According to PBEsol, Zn3Al (No. 12) ((010) plane strained biaxially by +2%) (remark: doubtful: the k-mesh, or the interpolation on it, may be too coarse) has a mean atomic volume of 15 Å^3/atom.
At the MACE-MPA-0+D3(BJ) (machine-learned potential) level, Ga3NP2 (Imm2) (-0.8% biaxial strain in the (001) plane) shows a total energy per atom referenced to zero strain of 0.706 meV per atom and a mean in-plane stress σ_∥ (positive = tensile) of -0.848 GPa.
According to HSE06, PtNiGe2Si2 (R-3m) (remark: without LO-TO splitting) has a maximum zone-center phonon frequency (no LO-TO splitting) of 303 cm-1.
At the HSE06+D3(BJ) level, TiSnSe4 (No. 164) shows an elastic stiffness coefficient c33 of 51.93 GPa, an elastic stiffness coefficient c44 of 15.40 GPa and a Poisson's ratio (Voigt–Reuss–Hill average) of 0.237.
At the PET-MAD-S 1.6 (machine-learned potential) level, Cd2HgZnSe3S (No. 25) ((001) plane strained biaxially by +2.4%) shows a total energy per atom referenced to zero strain of 4.332 meV per atom and a mean in-plane stress σ_∥ (positive = tensile) of 1.050 GPa.
According to PET-OMAD-S (machine-learned potential), Pt2Mo-type VNi2 (Immm) (-1.6% biaxial strain in the (001) plane) (remark: without LO-TO splitting) has a maximum zone-center phonon frequency (no LO-TO splitting) of 292 cm-1.
According to SG4, In3Ga2Sb5 (No. 160) has a density of electronic states g(E) within roughly 0.2 eV on either side of the Fermi level of 0.044 states/eV per atom.
According to HISS+SOC, SrLiSb (No. 187) (lattice parameters set to SrLiBi values) (remark: without LO-TO splitting) has a maximum zone-center phonon frequency (no LO-TO splitting) of 356 cm-1.
According to r²SCAN, RbO2Cl (No. 63) ((001) plane strained biaxially by +0.5%) (remark: without LO-TO splitting) has a maximum zone-center phonon frequency (no LO-TO splitting) of 829 cm-1.
According to PBEsol+U, Cd3Mg2SeTe4 (No. 119) has an electron effective mass of 0.09 mₑ.
According to SevenNet-l3i5 (machine-learned potential), YMoGa (No. 129) (remark: doubtful: it relaxed to a cell whose proportions differ from the given one's by over 8%) has a min. optical phonon freq. at Γ (imag. as negative) of 95.44 cm-1.
Experimentally, unstrained WS2 (P63/mmc) has a highest zone-centre phonon of 438.3 cm⁻¹ (powder, 300 K, infrared reflectance). At the rev-vdW-DF2 level, tungstenite (tungsten disulphide) (No. 194) (uniaxial strain ε = +0.75% along [11-20]) (remark: without LO-TO splitting) shows a maximum zone-center phonon frequency (no LO-TO splitting) of 429 cm-1.
At the HSE06 level, Cs2SrCdCl6 (Fm-3m) (+1.6% biaxial strain in the (110) plane) shows a mean atomic volume of 34 Å^3/atom.
At the r²SCANh level, CuBr3 (No. 166) shows a mean atomic volume of 26 Å^3/atom.
According to r²SCAN+D4, LaLuCu2O2Se2 (P4mm) (-2.4% uniaxial strain along [100], other dimensions held) (remark: without LO-TO splitting) has a maximum zone-center phonon frequency (no LO-TO splitting) of 519 cm-1.
According to HSE06, Ga3AlN3P (No. 160) (under biaxial strain of +2% in the (0001) plane, other dimensions fixed) has a computed smallest valence-to-conduction band gap at the same k-point of 0.967 eV.
According to PET-OMat-S (machine-learned potential), La2Pt (No. 140) has an elastic stiffness coefficient c44 of 6.77 GPa, a Poisson's ratio (Voigt–Reuss–Hill average) of 0.382, a v_L (polycrystal) of 2.870 km/s, a transverse acoustic velocity v_T in polycrystalline form of 1.254 km/s and a θ_D^el of 136.9 K.
At the MACE-MPA-0 (machine-learned potential) level, Ti5Si (No. 155) shows a mean atomic volume of 16 Å^3/atom.
At the SG4 level, Li2ZnBrCl3 (No. 8) shows an average high-frequency dielectric constant of 2.771 and a directionally averaged long-wavelength refractive index of 1.665.
As measured, unstrained ZrSiO4 (I41/amd) has a = 6.604, c = 5.978 Å (diffraction). As measured, unstrained ZrSiO4 (zircon, I41/amd) has a density of 4.69 g/cm³ (single crystal). According to r²SCAN, ZrSiO4 (I41/amd) (+2% biaxial strain in the (110) plane) has a lattice constant a of 6.613 angstrom, a cell length c of 6.116 angstrom, a calculated density of 4.556 g/cc, a mean nearest-neighbour (NN) spacing of 1.718 angstrom, a minimum first-shell coordination distance d_min of O of 1.634 angstrom and a maximum first-shell bond length around oxygen of 1.634 angstrom.
At the r²SCAN level, Na2OsZnC6N6 (No. 225) shows a mean atomic volume of 19 Å^3/atom.
At the PBEsol level, MgSnBr6 (R-3) (remark: doubtful) shows an average high-frequency dielectric constant of 5.280 and a directionally averaged long-wavelength refractive index of 2.298.
According to MACE-MPA-0 (machine-learned potential), TaWNi (No. 46) has a formation enthalpy of -0.1 eV per atom.
At the PET-MAD-S 1.6 (machine-learned potential) level, KRb3Pt2H4 (P-4m2) (-1.6% uniaxial strain along [100]) shows a mean atomic volume of 25 Å^3/atom.
According to HSE06, LiAuF4 (C2/m) has a computed bandgap energy of 4.2 eV.
According to PBEsol, ScAg2Sb (P4/mmm) has a lattice constant a of 4.083 angstrom, a cell length c of 4.659 angstrom, a calculated density of 8.178 g/cc and a mean nearest-neighbour (NN) spacing of 2.887 angstrom.
At the PET-OMat-S (machine-learned potential) level, V2Co3Ni (No. 65) shows a min. optical phonon freq. at Γ (imag. as negative) of 131.3 cm-1.
According to PBEsol, HgPbF6 (No. 148) (remark: doubtful) has a static relative permittivity of 9.
At the PET-OMat-S (machine-learned potential) level, Mg2Zn5STe6 (No. 160) (remark: without LO-TO splitting) shows a maximum zone-center phonon frequency (no LO-TO splitting) of 353 cm-1.
At the r²SCAN level, V5Mo3 (No. 65) shows an intrinsic resistivity at 300 K of 14 micro-ohm cm.
At the PBEsol level, SrAu2GaSn (I-4m2) shows an intrinsic resistivity at 300 K of 21 micro-ohm cm.
According to PET-MAD-S 1.6 (machine-learned potential), CaMg2H6 (P4/mmm) (+2.4% biaxial strain in the (110) plane, other dimensions held) has a total energy per atom referenced to zero strain of 4.880 meV per atom and a mean in-plane stress σ_∥ (positive = tensile) of 2.635 GPa.